Computed values

tetragonal HfZrGe2O8 [I-4, tetragonal], at p = 2.5 GPa by PBE0@PBE => calculated electronic band gap 6.62 eV
tetragonal Fe2IrNi5 [I4/mmm, tetragonal] by GGA-PBE => V/N 11.7 Å^3/atom
IrSn2 [Fm-3m] by PW91 => min. optical phonon freq. at Γ (imag. as negative) 138.6 1/cm
bayerite H3AlO3 by PBE+D3(BJ) (remark: doubtful) => m_h* (harmonic average over directions) 1.701 m0
cubic Ba2MnMoO6 [Fm-3m, cubic], under biaxial strain of +3% in the (001) plane by GGA-PBEsol (remark: doubtful) => energy difference ΔE with respect to the unstrained lattice 4.419 meV per atom
cubic perovskite lanthanum cobaltite, at p = 2.5 GPa by GGA-PBEsol (remark: doubtful) => largest local spin magnetic moment μ_spin 1.365 Bohr magnetons
rhombohedral GaB6P7 [R3m, rhombohedral] by GGA-PBE (remark: doubtful) => electronic density of states near the Fermi level (within about 0.4 eV) 0.075 states/eV per atom
Ca2SbBr [P-6m2] by PET-OMat-S (machine-learned potential) => ΔH_f -1.33 eV/atom
IrCo3 [Pmm2] by r²SCAN => calculated electronic band gap 0.00 eV
WSSe, nanosheet by LDA => ΔH_f -0.51 eV/atom
PdNi3In2 [P-6m2] by GGA-PBEsol => unit-cell parameter a 5.044 angstrom, unit cell dimension c 4.305 angstrom, density 8.965 g/cm^3, average nearest-neighbour interatomic distance 2.531 angstrom, shortest bond length from In to its first coordination sphere 2.522 angstrom, distance from In to its farthest first-shell neighbor 2.912 angstrom
hexagonal Cd3SeTe2 [P-6m2, hexagonal] by r²SCAN => density 6.918 g/cm^3, average nearest-neighbour interatomic distance 2.969 angstrom, unit-cell parameter a 4.173 angstrom, unit cell dimension c 10.69 angstrom, average first-shell bond length around the Cd site 3.024 angstrom
cubic Ta2MoGa [Fm-3m, cubic] by r²SCAN+SOC (remark: doubtful) => density of states at the Fermi level 1.085 states/eV per atom
trigonal Mo2S3Se [P3m1, trigonal] by GGA-PBE => CBM effective mass 0.68 m0
NbV [Cmmm], +2.4% biaxial strain in the (010) plane, other dimensions held by GGA-PBE => min. optical phonon freq. at Γ (imag. as negative) 139.9 1/cm
InGaPAs [R3m], +2% biaxial strain in the (0001) plane, other dimensions held by HSE06@PBE (remark: doubtful: a single step from semilocal orbitals may not be sound here) => calculated direct gap E_g,dir 0.160 eV
rhombohedral Y2ScGaN4 [R-3m, rhombohedral] by r²SCAN => CBM effective mass 0.33 m0
orthorhombic HfNb3O8 [Immm, orthorhombic], biaxially strained by +3.6% in the (010) plane, cell otherwise fixed by r²SCAN => average nearest-neighbour interatomic distance 2.071 angstrom, shortest bond length from O to its first coordination sphere 2.031 angstrom, distance from O to its farthest first-shell neighbor 2.225 angstrom
monoclinic SnSiO4 [P21, monoclinic], at p = 6 GPa by GGA-PBE => CBM effective mass 0.39 m0
monoclinic MnFe2Pt3 [P2/m, monoclinic] by GGA-PBEsol (remark: doubtful: it includes the strain energy of another functional's geometry) => ΔH_f -0.19 eV/atom
monoclinic TiGe3O8 [C2/m, monoclinic] by GGA-PBE => density 5.438 g/cm^3, average nearest-neighbour interatomic distance 1.914 angstrom, unit-cell parameter a 9.045 angstrom, unit cell dimension b 5.874 angstrom, unit cell dimension c 4.526 angstrom, β (conventional cell) 90.21 deg
NaCl-type yttrium monosulfide by r²SCAN => bulk modulus B_0 100 GPa [lab value: bulk modulus = 96.9 GPa (single crystal, sound velocity at 30 MHz)]
Ti3NbO8 [P2/m], -3% biaxial strain in the (100) plane by SevenNet-l3i5 (machine-learned potential) => energy difference ΔE with respect to the unstrained lattice 16.41 meV per atom, average in-plane stress (σ_xx + σ_yy)/2 (tensile > 0) -8.038 GPa
O3-sodium cobalt oxide by GGA-PBE (remark: doubtful) => ε(0) 11.0